Simulation summary

Calculations on cubic potassium hexabromostannate with GGA-PBE yield a Hill shear modulus of 5.36 GPa, a Hill Young's modulus E_H of 13.85 GPa, a second-order elastic constant C11 of 16.05 GPa, a second-order elastic constant C12 of 8.69 GPa and a second-order elastic constant C44 of 6.89 GPa. Calculations on SnZr3S2Se6 (#6) with GFN1-xTB (tight binding) (remark: doubtful: it relaxed to a cell whose proportions differ from the given one's by over 8%) yield a Hill shear modulus of 14.75 GPa and a Hill Young's modulus E_H of 39.70 GPa. With r2SCAN+D3(BJ)-ATM, we obtain for SrCaHf2O6 (#65) a Hill shear modulus of 106.2 GPa, a Hill Young's modulus E_H of 263.3 GPa, a ν (Hill average) of 0.240, a polycrystalline longitudinal sound velocity of 6.534 km/s and a transverse wave speed c_T in a polycrystalline solid of 3.823 km/s. Calculations on PbZrO2Se (#123) (cell parameters taken from BaZrO2Se) with GGA-PBE yield a Hill shear modulus of 47.74 GPa, a Hill Young's modulus E_H of 120.5 GPa, a second-order elastic constant C11 of 185.2 GPa, a second-order elastic constant C12 of 73.03 GPa and a second-order elastic constant C13 of 24.99 GPa. With LDA, we obtain for SnCl4 (tin tetrachloride) (#215) a Hill shear modulus of 6.69 GPa, a Hill Young's modulus E_H of 17.10 GPa, a second-order elastic constant C11 of 18.63 GPa, a second-order elastic constant C12 of 9.85 GPa and a second-order elastic constant C44 of 8.88 GPa. Calculations on RbMgBO3 (#194) with MACE-MPA-0 (machine-learned potential) yield a Hill shear modulus of 37.24 GPa, a Hill Young's modulus E_H of 98.05 GPa and a ν (Hill average) of 0.317. With MACE-MPA-0 (machine-learned potential), we obtain for YSc2InN4 (#166) a Hill shear modulus of 106.6 GPa, a Hill Young's modulus E_H of 265.9 GPa, a second-order elastic constant C11 of 354.9 GPa, a second-order elastic constant C12 of 111.2 GPa, a second-order elastic constant C13 of 90.08 GPa and a second-order elastic constant C33 of 293.1 GPa. With SevenNet-l3i5 (machine-learned potential), we obtain for ordered Ga0.5Al1.5O3 (#148) a Hill shear modulus of 108.5 GPa, a Hill Young's modulus E_H of 270.2 GPa, a second-order elastic constant C11 of 394.7 GPa, a second-order elastic constant C12 of 128.3 GPa, a second-order elastic constant C13 of 64.66 GPa and a second-order elastic constant C33 of 309.8 GPa. With SevenNet-l3i5+D3(BJ) (machine-learned potential), we obtain for Pb2AlTaO6 (P4/mmm) a Hill shear modulus of 99.69 GPa, a Hill Young's modulus E_H of 252.3 GPa, a second-order elastic constant C11 of 330.6 GPa, a second-order elastic constant C12 of 106.3 GPa, a second-order elastic constant C13 of 115.8 GPa and a second-order elastic constant C33 of 278.8 GPa. With MACE-MPA-0 (machine-learned potential), we obtain for Ta2Nb3CN4 (#156) a Hill shear modulus of 143.2 GPa, a Hill Young's modulus E_H of 379.6 GPa, a second-order elastic constant C11 of 599.2 GPa, a second-order elastic constant C12 of 262.7 GPa, a second-order elastic constant C13 of 211.5 GPa and a second-order elastic constant C33 of 694.5 GPa. With PET-OMat-S (machine-learned potential), we obtain for Pt2PdNiGe4 (Pm) a Hill shear modulus of 45.54 GPa, a Hill Young's modulus E_H of 122.4 GPa, a ν (Hill average) of 0.344, a polycrystalline longitudinal sound velocity of 4.184 km/s, a transverse wave speed c_T in a polycrystalline solid of 2.039 km/s and a Debye temperature from elastic wave velocities of 270.5 K. Calculations on ordered In0.5Ga0.5S (#160) with PET-OMat-S+D3(BJ) (machine-learned potential) yield a Hill shear modulus of 19.04 GPa, a Hill Young's modulus E_H of 47.82 GPa, a second-order elastic constant C11 of 89.93 GPa, a second-order elastic constant C12 of 25.33 GPa, a second-order elastic constant C13 of 12.39 GPa and a second-order elastic constant C33 of 40.48 GPa. With rev-vdW-DF2, we obtain for GaP (P63/mmc) a Hill shear modulus of 15.56 GPa, a Hill Young's modulus E_H of 41.16 GPa, a second-order elastic constant C11 of 172.1 GPa, a second-order elastic constant C12 of 97.35 GPa and a second-order elastic constant C13 of 2.02 GPa. As measured, GaP (F-43m) has a shear modulus of 56.5 GPa and a Young's modulus of 140 GPa. Calculations on FeS2 (Pnnm) (on the lattice of FeSe2) with PET-OMAD-S (machine-learned potential) yield a Hill shear modulus of 76.54 GPa, a Hill Young's modulus E_H of 161.9 GPa, a ν (Hill average) of 0.058, a polycrystalline longitudinal sound velocity of 6.245 km/s, a transverse wave speed c_T in a polycrystalline solid of 4.279 km/s and a Debye temperature from elastic wave velocities of 552.0 K. In experiments on unstrained FeS2 (phase not stated), the Debye temperature is 645 K (calorimetric, low-temperature limit). In experiments on unstrained FeS2 (pyrite, Pa-3), the shear modulus is 132.5 GPa (isotropic polycrystalline average), the Young's modulus is 299.9 GPa, the Poisson's ratio is 0.16, the longitudinal speed of sound is 8000 m/s (average velocity for the mineral) and the transverse speed of sound is 5.45 km/s. Calculations on CSi9 (#44) with GFN1-xTB (tight binding) yield a Hill shear modulus of 51.81 GPa, a Hill Young's modulus E_H of 131.7 GPa, a ν (Hill average) of 0.271, a theoretical Vickers hardness (H_v, empirical model) of 7.823 GPa, a polycrystalline longitudinal sound velocity of 8.532 km/s and a transverse wave speed c_T in a polycrystalline solid of 4.781 km/s. Calculations on ScCrInC (#187) with PET-OMat-S (machine-learned potential) yield a Hill shear modulus of 59.99 GPa, a Hill Young's modulus E_H of 148.5 GPa, a second-order elastic constant C11 of 187.3 GPa, a second-order elastic constant C12 of 74.24 GPa, a second-order elastic constant C13 of 34.66 GPa and a second-order elastic constant C33 of 189.2 GPa. With PET-OMat-S (machine-learned potential), we obtain for PtPd3Si4 (P4mm) a Hill shear modulus of 47.78 GPa, a Hill Young's modulus E_H of 129.7 GPa, a second-order elastic constant C11 of 164.1 GPa, a second-order elastic constant C12 of 141.8 GPa, a second-order elastic constant C13 of 118.0 GPa and a second-order elastic constant C33 of 307.6 GPa. With PET-OMat-S (machine-learned potential), we obtain for Mg2PbSbBr3 (#123) a Hill shear modulus of 18.45 GPa, a Hill Young's modulus E_H of 46.18 GPa, a second-order elastic constant C11 of 84.90 GPa, a second-order elastic constant C12 of 19.10 GPa, a second-order elastic constant C13 of 9.91 GPa and a second-order elastic constant C33 of 46.02 GPa. With GFN1-xTB (tight binding), we obtain for Ti (titanium) (#225) a Hill shear modulus of 63.19 GPa, a Hill Young's modulus E_H of 166.9 GPa, a ΔE vs. HCP of -12.78 meV/atom, a ν (Hill average) of 0.321, a polycrystalline longitudinal sound velocity of 7.423 km/s and a transverse wave speed c_T in a polycrystalline solid of 3.814 km/s. Experimentally, Ti (P63/mmc) has a shear modulus of 43.8 GPa (293 K), a Young's modulus of 110 GPa (approximate), a longitudinal speed of sound of 6.07 km/s (polycrystal, 295 K) and a transverse speed of sound of 3.12 km/s (commercially pure). Experimentally, Ti (hcp, P63/mmc) has a Poisson's ratio of 0.33. Calculations on CdZn2S3 (#156) with Stillinger-Weber (force field) yield a Hill shear modulus of 34.50 GPa, a Hill Young's modulus E_H of 90.75 GPa, a second-order elastic constant C11 of 136.6 GPa, a second-order elastic constant C12 of 56.35 GPa, a second-order elastic constant C13 of 54.73 GPa and a second-order elastic constant C33 of 132.0 GPa. With MACE-MPA-0 (machine-learned potential), we obtain for ordered Hf0.75Zr0.25O2 (#1) a Hill shear modulus of 100.3 GPa, a Hill Young's modulus E_H of 258.2 GPa, a ν (Hill average) of 0.287, a polycrystalline longitudinal sound velocity of 6.055 km/s, a transverse wave speed c_T in a polycrystalline solid of 3.309 km/s and a Debye temperature from elastic wave velocities of 488.1 K. With PBE+D3(BJ), we obtain for 1T-hafnium diselenide (#164) a Hill shear modulus of 27.06 GPa, a Hill Young's modulus E_H of 65.16 GPa, a second-order elastic constant C11 of 120.1 GPa, a second-order elastic constant C12 of 23.51 GPa and a second-order elastic constant C13 of 8.90 GPa. With GGA-PBEsol, we obtain for ZrO2 (zirconia) (#61) a Hill shear modulus of 66.95 GPa, a Hill Young's modulus E_H of 178.5 GPa, a ν (Hill average) of 0.333, a polycrystalline longitudinal sound velocity of 7.189 km/s and a transverse wave speed c_T in a polycrystalline solid of 3.598 km/s. In experiments on ZrO2 (monoclinic, P21/c), the shear modulus is 96.3 GPa (polycrystal, 298 K). In experiments on ZrO2 (phase not stated), the Young's modulus is 210 GPa (ceramic), the Poisson's ratio is 0.31 (ceramic, sintered), the longitudinal speed of sound is 7020 m/s, or 7.02 km/s (ceramic, sample density 5.70 g/cm3) and the transverse speed of sound is 3660 m/s (ceramic, sample density 5.70 g/cm3). With r²SCAN, we obtain for LaSc3N4 (#65) a Hill shear modulus of 115.8 GPa, a Hill Young's modulus E_H of 285.9 GPa, a ν (Hill average) of 0.234, a polycrystalline longitudinal sound velocity of 8.026 km/s and a transverse wave speed c_T in a polycrystalline solid of 4.729 km/s. Calculations on LaNi2GaSi (I4mm) with PET-OMat-S (machine-learned potential) yield a Hill shear modulus of 26.18 GPa, a Hill Young's modulus E_H of 72.32 GPa, a second-order elastic constant C11 of 158.2 GPa, a second-order elastic constant C12 of 58.89 GPa, a second-order elastic constant C13 of 90.28 GPa and a second-order elastic constant C33 of 116.5 GPa. Calculations on pyrite-type tin dioxide (#205) with rigid-ion Morse (force field) yield a Hill shear modulus of 129.2 GPa, a Hill Young's modulus E_H of 326.4 GPa, an E − E_rutile of 131.0 meV/atom, a ν (Hill average) of 0.263, a polycrystalline longitudinal sound velocity of 7.319 km/s and a transverse wave speed c_T in a polycrystalline solid of 4.148 km/s. Experiment gives SnO2 (P42/mnm) a shear modulus of 98 GPa (polycrystal, 293 K), a Young's modulus of 263 GPa (298 K), a Poisson's ratio of 0.291 (polycrystal, 293 K) and a transverse speed of sound of 3.809 km/s (single crystal, Voigt-Reuss-Hill average of ultrasonic elastic constants). Experiment gives SnO2 (cassiterite, P42/mnm) a longitudinal speed of sound of 6.95 km/s. Calculations on Nb3CrC2 (Cm) with PET-OMat-S (machine-learned potential) yield a Hill shear modulus of 88.06 GPa, a Hill Young's modulus E_H of 231.5 GPa, a ν (Hill average) of 0.315, a polycrystalline longitudinal sound velocity of 6.631 km/s, a transverse wave speed c_T in a polycrystalline solid of 3.449 km/s and a Debye temperature from elastic wave velocities of 485.5 K. With PET-MAD-S 1.6 (machine-learned potential), we obtain for PbTe (lead telluride) (#225) a Hill shear modulus of 20.01 GPa, a Hill Young's modulus E_H of 51.14 GPa, a ν (Hill average) of 0.278, a polycrystalline longitudinal sound velocity of 2.868 km/s, a transverse wave speed c_T in a polycrystalline solid of 1.591 km/s and a Debye temperature from elastic wave velocities of 161.1 K. Experiment gives it a shear modulus of 22 GPa (cubic, 293 K, polycrystal average from single-crystal data), a Young's modulus of 54.1 GPa (rock salt, ultrasonic sound velocity), a Poisson's ratio of 0.28 (300 K, from measured sound speeds, ultrasonic pulse-echo), a longitudinal speed of sound of 2910 m/s (300 K, ultrasonic pulse-echo), a transverse speed of sound of 1559 m/s and a Debye temperature of 176.7 K (rock salt, 0 K, from elastic constants, ultrasonic wave velocity). Calculations on Sn3N4 (tin nitride) (#159) with MACE-MPA-0 (machine-learned potential) yield a Hill shear modulus of 40.38 GPa, a Hill Young's modulus E_H of 108.2 GPa, a second-order elastic constant C11 of 166.2 GPa, a second-order elastic constant C12 of 85.60 GPa, a second-order elastic constant C13 of 81.87 GPa and a second-order elastic constant C33 of 181.1 GPa. Measurements on Sn3N4 (γ, spinel, Fd-3m) find a shear modulus of 64 GPa (nanoindentation). Calculations on Ca3CSe (#221) with GGA-PBEsol (remark: doubtful) yield a Hill shear modulus of 40.73 GPa, a Hill Young's modulus E_H of 96.18 GPa, a second-order elastic constant C11 of 122.2 GPa, a second-order elastic constant C12 of 14.20 GPa, a second-order elastic constant C44 of 33.68 GPa and a ν (Hill average) of 0.181. Calculations on BaSr2Hf3O9 (#123) with MACE-MPA-0 (machine-learned potential) yield a Hill shear modulus of 97.95 GPa, a Hill Young's modulus E_H of 244.6 GPa, a second-order elastic constant C11 of 321.6 GPa, a second-order elastic constant C12 of 83.93 GPa, a second-order elastic constant C13 of 82.02 GPa and a second-order elastic constant C33 of 320.0 GPa. With GFN1-xTB (tight binding), we obtain for ordered Si0.5Ge0.5 (#166) a Hill shear modulus of 39.08 GPa, a Hill Young's modulus E_H of 100.2 GPa, a second-order elastic constant C11 of 134.8 GPa, a second-order elastic constant C12 of 50.29 GPa, a second-order elastic constant C13 of 44.35 GPa and a second-order elastic constant C33 of 139.7 GPa.